With DFT (PBEsol), we obtain for rock-salt NbC [Fm-3m] a volume of 11 A^3/atom. As measured, NbC (Fm-3m) has a volume of 11.16 Å³/atom (diffraction).
Calculations on ZrPtGe2 [Pmn21] with DFT (PBE) yield a volume of 18 A^3/atom.
Calculations on B4Ge [Cm] with DFT (PBEsol) yield a volume of 10 A^3/atom.
Calculations on Ca4SnPbO8 [P2/m] with DFT (PBE) yield a volume of 14 A^3/atom.
Calculations on rock salt YN with r2SCAN meta-GGA yield a volume of 15 A^3/atom. When it is measured, the volume is 14.50 Å³/atom (diffraction).
With DFT (PBE), we obtain for Sc2InY3Al6N12 [P31m] a volume of 14 A^3/atom.
With PET-OMAD-S (machine-learned potential), we obtain for ordered Sn0.75Ge0.25Te [R3m] a volume of 30 A^3/atom.
Calculations on ordered AlAs0.5P0.5 [P4/mmm] with rSCAN yield a volume of 17 A^3/atom.
With r2SCAN meta-GGA, we obtain for zinc-blende ZnSe [F-43m] a volume of 23 A^3/atom. Experiment gives it a volume of 22.76 Å³/atom (diffraction).
Calculations on TaAs [I41md] with PET-OMat-S+D3(BJ) (machine-learned potential) yield a volume of 17 A^3/atom.
Calculations on Mg4AsBrCl4 [Amm2] with r2SCAN meta-GGA yield a volume of 25 A^3/atom.
With DFT-LDA, we obtain for K2TaNbO6 [I4mm] a volume of 12 A^3/atom.